Calculated properties

We ran HSEsol on WSnTe4 [P-6m2] and found that its calculated E_gap is 0.0 eV.
We ran WC on TiTe [F-43m] and found that its calculated E_gap is 0.0 eV.
When calcite-type AlBO3 is calculated with HSEsol, the calculated E_gap is 7.7 eV.
We ran RPBE on Na2LiF3 [P-3m1] (+1% biaxial strain in the (0001) plane) and found that its calculated E_gap is 6.4 eV.
When TaCo2 [Fd-3m] (keeping the HfCo2 lattice) is calculated with GGA-PBE, the calculated E_gap is 0.0 eV.
When TaNbAs2 [Imm2] (+2.4% (100) biaxial strain, out-of-plane dimension fixed) is calculated with WC, the calculated E_gap is 0.0 eV.
When NaCl-type NaBr ((111) in-plane biaxial strain of -0.75%) is calculated with GW (G₀W₀@PBE), the calculated E_gap is 6.5 eV. In the lab, unstrained NaBr (NaCl structure, Fm-3m) shows a band gap of 7.5 eV.
We ran HSE on HfTiO4 [P-4m2] (keeping the HfZrO4 lattice) and found that its calculated E_gap is 3.5 eV. Experiment gives HfTiO4 (orthorhombic, Pbcn) an optical gap of 3.42 eV (film, as deposited, indirect allowed transition, XPS Hf:Ti 0.48:0.52, optical absorption).
When sinoite (Si2N2O) (-2% [100] uniaxial strain) is calculated with WC, the calculated E_gap is 5.3 eV.
We ran GGA-PBEsol on ZrTi2VSi4 [Pmmm] (at p = 20 GPa) and found that its calculated E_gap is 0.0 eV.
When B3NPAs [P3m1] is calculated with GGA-PBEsol, the calculated E_gap is 0.2 eV.
We ran GLLB-SC on MgZnTe2 [P3m1] ((0001) in-plane biaxial strain of +2.4%) and found that its calculated E_gap is 2.1 eV.
We ran PBEsol+D3(BJ) on InGaPAs [Pmn21] ((001) in-plane biaxial strain of -2%) and found that its calculated E_gap is 0.4 eV.
We ran HSE06@PBE on HgSO4 [F-43m] (at 6 GPa) and found that its calculated E_gap is 4.3 eV. As measured, HgSO4 (Pmn21) at ambient pressure has a band gap of 4.13 eV (298 K, UV-Vis-NIR transmittance).
When gamma-P3N5 [Imm2] (-2.4% uniaxial strain along [001]) is calculated with r²SCAN, the calculated E_gap is 3.3 eV. Experimentally, P3N5 (amorphous) has an optical gap of 5.1 eV (film, approximate value).
When HgV2P4O14 [P-1] ((010) in-plane biaxial strain of -1%) is calculated with r²SCAN, the calculated E_gap is 0.3 eV.
When BeSe [P42/mnm] is calculated with GGA-PBE, the calculated E_gap is 2.9 eV. Experiment gives BeSe (F-43m) a band gap of 4.0 eV.
We ran GGA-PBE on Sb2AsPO10 [C2] (-1.5% [001] uniaxial strain) and found that its calculated E_gap is 2.3 eV.
When perovskite-type RbNbO3 [Amm2] is calculated with HSE, the calculated E_gap is 3.5 eV.
When PdNi3Ge4 [Pm] is calculated with revPBE, the calculated E_gap is 0.0 eV.
When Bi2Sb2SeTe5 [Cm] (under uniaxial strain of +4.5% in the [010] direction, other dimensions fixed) is calculated with PBE+D3(BJ) (remark: doubtful: the gap is so narrow that the bands may be crossed or inverted), the calculated E_gap is 0.1 eV.
When YAlO3 [R-3] is calculated with WC, the calculated E_gap is 4.8 eV.
We ran GW (G₀W₀@PBE) on InAlPAs [P3m1] (+1% (0001) biaxial strain, out-of-plane dimension fixed) and found that its calculated E_gap is 1.8 eV.
We ran GGA-PBEsol on Ba2TiMoO6 [P4/mmm] (-2.4% [110] uniaxial strain) and found that its calculated E_gap is 0.0 eV.